Simulation summary

Crystal	Space group	System	Method	Remark	Result	observed
Ca2 Co1 F6	P2_1/c	-	r2SCAN+U	-	high-frequency edge of the phonon DOS 504 cm^-1; highest zone-center longitudinal optical phonon frequency 504 cm^-1; average phonon frequency 256 cm^-1; equivalent Debye temperature for the first phonon frequency moment 491 K; largest phonon DOS gap 0 cm^-1; zero-point energy correction 47.6 meV per atom	-
MoO3	R3c	-	r2SCAN meta-GGA	-	largest longitudinal piezoelectric stress constant 4.22 C/m²; max. longitudinal piezo coefficient d 175 pC/N; maximum shear piezoelectric coefficient d 362 pC/N; magnitude of the hydrostatic piezoelectric coefficient d_h 11.4 pC/N; maximum longitudinal piezoelectric voltage coefficient 179 mV m/N; largest squared electromechanical coupling coefficient for thickness vibration 65.4 %	-
sillenite bismuth silicon oxide	-	-	HSE06 hybrid DFT	-	optical dielectric constant 5.34; refraction index 2.31; n_max − n_min 0.000; below-gap reflectance 0.157; electronic dipole polarizability 73.7 Å³ per formula unit	electronic permittivity = 5.7 (long-wavelength limit of the refractive index squared), refractive index = 2.54 (single crystal, at 633 nm)
Cu2 S3 Se1 Si1 Zn1	Cm	-	r2SCAN meta-GGA	-	single-axis r.m.s. amplitude of vibration of Zn at 0 K 4.9 pm; single-axis r.m.s. amplitude of vibration of Zn at room temperature 10.7 pm; single-axis r.m.s. amplitude of vibration of Se at 0 K 4.1 pm; single-axis r.m.s. amplitude of vibration of Se at room temperature 8.9 pm	-
AgZnAlF6	P-31c	at 300 K	r2SCAN meta-GGA	-	median group velocity of heat-carrying phonons along the direction of lowest thermal conductivity 1.3 km s⁻¹; median τ_ph (heat carriers, lowest-κ direction) 3.8 ps	-
ZnMoO4	P2/c	-	r2SCAN meta-GGA	without LO-TO splitting	highest phonon wavenumber at q = 0 (without LO–TO splitting) 878 cm^-1	highest zone-centre phonon = 878 cm⁻¹ (powder, FT-Raman)
Cr4 Cu2 Mg1 S8	R-3m	-	r2SCAN and HSE06	-	optical dielectric constant 8.45; ionic permittivity 4.60; refraction index 2.91; n_max − n_min 0.007; below-gap reflectance 0.238; electronic dipole polarizability 42.9 Å³ per formula unit	-
Bi2MgCrO6	P-1	-	r2SCAN+U	has imaginary modes	wavenumber of the most imaginary phonon mode -80 cm^-1	-
scandium(III) sulfide	P-1	hole transport	r2SCAN with spin–orbit coupling	-	Seebeck coefficient α for a doping density of 1e+18/cm³ at room temperature 502 μV K⁻¹; Seebeck coefficient α for a doping density of 1e+19/cm³ at room temperature 310 μV K⁻¹; Seebeck coefficient α for a doping density of 1e+20/cm³ at room temperature 146 μV K⁻¹; Seebeck coefficient α for a doping density of 1e+21/cm³ at room temperature 43 μV K⁻¹	-
O6 Pt1 Y2 Zn1	P2_1/c	electrons in the conduction band	r2SCAN with spin–orbit coupling	-	Seebeck coefficient α for a doping density of 1e+18/cm³ at 900 K -778 μV K⁻¹; Seebeck coefficient α for a doping density of 1e+19/cm³ at 900 K -580 μV K⁻¹; Seebeck coefficient α for a doping density of 1e+20/cm³ at 900 K -382 μV K⁻¹; Seebeck coefficient α for a doping density of 1e+21/cm³ at 900 K -190 μV K⁻¹	-
La3VO5(OH)3	P21/m	-	r2SCAN+U and HSE06	-	optical dielectric constant 3.66; ionic permittivity 12.2; refraction index 1.91; n_max − n_min 0.032; below-gap reflectance 0.098; electronic dipole polarizability 21.1 Å³ per formula unit	-
L12 yttrium trialuminide	-	electrons in the conduction band	r2SCAN with spin–orbit coupling	The undoped crystal's own electrons and holes change the coefficient by 10 μV/K or more up to 10²¹ per cm³ at 300 K, up to 10²¹ at 600 K and up to 10²¹ at 900 K, and the second set's often at heavier doping and lower temperature too. Those values hang on the overlap, and on giving electrons and holes the same relaxation time. r2SCAN can close a real gap. HSE06 gives these bands no gap	Seebeck coefficient α for a doping density of 1e+18/cm³ at room temperature 0 μV K⁻¹; Seebeck coefficient α for a doping density of 1e+19/cm³ at room temperature 0 μV K⁻¹; Seebeck coefficient α for a doping density of 1e+20/cm³ at room temperature 0 μV K⁻¹; Seebeck coefficient α for a doping density of 1e+21/cm³ at room temperature 0 μV K⁻¹	-
As1 Mn1 O6 Sr2	I4/m	-	r2SCAN+U	-	average phonon frequency of the Sr atoms 144 cm^-1; average phonon frequency of the Mn atoms 273 cm^-1; average phonon frequency of the As atoms 293 cm^-1; average phonon frequency of the O atoms 405 cm^-1	-
silicon monotelluride	Cm	-	r2SCAN+rVV10 and r2SCAN	-	average LO phonon energy 19 meV	-
Hg3 Mg1 S4	P-43m	-	HSE06 hybrid DFT	-	optical dielectric constant 6.34; refraction index 2.52; n_max − n_min 0.000; below-gap reflectance 0.186; electronic dipole polarizability 30.3 Å³ per formula unit	-
Pt3 Ta1	Pmmn	-	PBEsol with spin–orbit coupling	-	ħω_ph at 50% of cumulative ρ(77 K) 13 meV	-
Ba1 F6 Mn2	P-31m	-	r2SCAN+U	-	formation energy per atom -3.35 eV/atom	-
Ti1 W7	P4/mmm	-	PBEsol with spin–orbit coupling	-	electron-phonon coupling strength 0.18; Σλ_ν/λ for the three lowest phonon branches (ν = 1–3) 14 %; T_c 0.00 K; T_c^aniso 0.00 K; phonon-enhanced Sommerfeld coefficient 9.0 mJ/(K² mol of formula units); N_↑(E_F) + N_↓(E_F) 0.40 per eV per atom	-
S4I2O15	P1	-	r2SCAN+rVV10 and r2SCAN	signs depend on the cell's orientation	piezoelectric strain constant d11 -1.5 pC/N; piezoelectric strain constant d12 -0.6 pC/N; piezoelectric strain constant d13 -0.1 pC/N; piezoelectric strain constant d14 -4.4 pC/N; piezoelectric strain constant d15 2.0 pC/N; piezoelectric strain constant d16 5.8 pC/N	-
Ge2 Mn1 O7 Sr2	P-42_1m	-	r2SCAN+U	-	magnetic moment per atom 0.00 μB per atom	-
In2AsP	I-42d	As 3d5/2 core level	HSE06 hybrid DFT	-	binding energy with respect to the top of the valence band 39.68 eV	-
As3 Ca3 Ga1	Pnma	electrons in the conduction band	HSE06 with spin–orbit coupling	-	Seebeck coefficient α for a doping density of 1e+18/cm³ at room temperature -465 μV K⁻¹; Seebeck coefficient α for a doping density of 1e+19/cm³ at room temperature -270 μV K⁻¹; Seebeck coefficient α for a doping density of 1e+20/cm³ at room temperature -97 μV K⁻¹; Seebeck coefficient α for a doping density of 1e+21/cm³ at room temperature -16 μV K⁻¹	-
Sn2 Y1	Cmcm	-	r2SCAN meta-GGA	-	direction-averaged coefficient of linear thermal expansion (CLTE) at room temperature 14.4 ppm/K; average linear thermal expansion coefficient between 300 and 1000 K 14.8 ppm/K; coefficient of thermal expansion at room temperature in the full quasiharmonic approximation 15.6 ppm/K; electronic contribution to the thermal expansion coefficient 0.1 ppm/K; thermodynamic Gruneisen parameter (300 K) 1.67; thermal pressure coefficient at room temperature 2.6 MPa/K	-
CoF2	Pa-3	-	r2SCAN+U	-	formation energy per atom -2.34 eV/atom	CoF2 (tetragonal, P42/mnm): formation enthalpy = -666 kJ/mol
Al1 C1 N2 Ti4	P6_3/mmc	-	r2SCAN meta-GGA	-	plasma frequency along the a axis 2.3 eV; plasma energy along the c axis 1.6 eV	-
Ba2ZnZrS5	Cmc21	-	r2SCAN+rVV10	-	P_s 24.5 μC/cm²; upper bound on the polarization switching barrier 87.9 meV per atom; upper bound to the double-well depth of the polar distortion 87.9 meV per atom; upper bound on the ideal switching field 43.2 MV/cm; energy difference ΔE (non-polar reference minus polar structure) 87.9 meV per atom	-
Ca2Ni3O8	C2/m	at 600 K	r2SCAN+U	-	frequency ω at which the normalized cumulative κ_L of 100 nm grains reaches 50% 114 cm^-1; frequency ω at which the normalized cumulative κ_L of 100 nm grains reaches 90% 275 cm^-1	-
Cu1 S3 Sn1 Y1	P2_1/m	-	r2SCAN meta-GGA	-	isotropic average of the static dielectric tensor 20.7; mean polar phonon frequency 30 meV; average phonon energy 21 meV	-
Co1 K2 S2	Ibam	T = 300 K	r2SCAN+rVV10	-	median velocity of phonons carrying heat along the best-conducting direction 1.7 km s⁻¹; median τ of heat-carrying phonons along the κ_max direction 4.9 ps	-
calcium indate	Cmcm	hole transport	HSE06 with spin–orbit coupling	-	Seebeck coefficient α for a doping density of 1e+18/cm³ at 600 K 784 μV K⁻¹; Seebeck coefficient α for a doping density of 1e+19/cm³ at 600 K 586 μV K⁻¹; Seebeck coefficient α for a doping density of 1e+20/cm³ at 600 K 389 μV K⁻¹; Seebeck coefficient α for a doping density of 1e+21/cm³ at 600 K 204 μV K⁻¹	-
Cu1 Zr2	I4/mmm	-	r2SCAN meta-GGA	-	average phonon frequency of the Zr atoms 151 cm^-1; average phonon frequency of the Cu atoms 102 cm^-1	-
bismuthyl nitrate	Aem2	-	r2SCAN and r2SCAN+rVV10	-	frequency of the highest polar LO mode 1641 cm^-1	-